Computed values

| compound | space group | case | method | remark | result | expt. |
|---|---|---|---|---|---|---|
| hexagonal EuNi₂Ga | #194 | - | SevenNet-l3i5 (machine-learned potential) | - | lowest zone-centre optic mode frequency (negative when imaginary) 47.21 cm-1 | - |
| triclinic InSO₃H | #2 | - | DFT (r2SCAN) | - | strong-absorption onset (α = 10 μm⁻¹) 4.137 eV; power reflection coefficient at 589 nm 11.39 %; refractive index at a wavelength of 589 nm 2.019; k at 589 nm 0.000; refractive index at a wavelength of 193 nm 2.234; k at 193 nm 0.836 | - |
| tetragonal Ba₂ScTaO₆ | #123 | - | DFT-PBEsol | - | volume per atom 13.8 Å3/atom | - |
| trigonal MnSb₂O₆ | #162 | - | PET-OMat-S (machine-learned potential) | - | volume per atom 12.7 Å3/atom | volume 12.16 Å³/atom (298 K, diffraction) |
| Pt3Ni5 | P4/mmm | - | AM05 | - | density of states within about 0.2 eV of the Fermi energy 1.641 states/eV per atom; electron spin polarization in an energy window around EF -61.65 %; maximum spin magnetic moment on a single atom 0.680 μB | - |
| tetragonal Zr₂VNiGe₂ | #115 | - | DFT (r2SCAN) | doubtful; without LO-TO splitting | highest-frequency Γ mode without LO–TO splitting 303 cm-1 | - |
| trigonal SrZrSeO₆ | #149 | - | DFT (r2SCAN) | - | formation energy per atom -2.31 eV atom⁻¹ | - |
| rhombohedral Li₂SnF₆ | #146 | - | PET-MAD-S 1.6 (machine-learned potential) | - | compression modulus 37 GPa | - |
| tetragonal AuAgSn₄ | #119 | - | DFT-PBEsol | - | formation energy per atom -0.02 eV atom⁻¹ | - |
| trigonal InSnO₃ | #162 | - | mTASK | - | calculated band gap 2.11 eV | - |
| cubic HfFeCoIn | #216 | - | DFT (r2SCAN) | without LO-TO splitting | highest-frequency Γ mode without LO–TO splitting 240 cm-1 | - |
| tetragonal Ba₂CdN₂ | #139 | +0.5% axial strain in the [110] direction | DFT (r2SCAN) | doubtful | effective mass of electrons 0.73 m_0 | - |
| triclinic C₆H₁₆O₁₄ | #2 | -1.5% biaxial strain parallel to (001) | HISS | - | calculated band gap 7.77 eV | - |
| cubic MnCuCoAl | #216 | - | DFT (LDA) | - | volume per atom 11.3 Å3/atom | - |
| tetragonal TiSnS₄ | #82 | - | DFT-PBEsol | - | calculated band gap 0.89 eV | - |
| orthorhombic Ag₂GeSTe₂ | #36 | -1.6% axial strain in the [100] direction | DFT (r2SCAN) | - | maximum first-shell Ag–neighbour separation r_max 2.864 Å; average Poisson strain 0.580 % | - |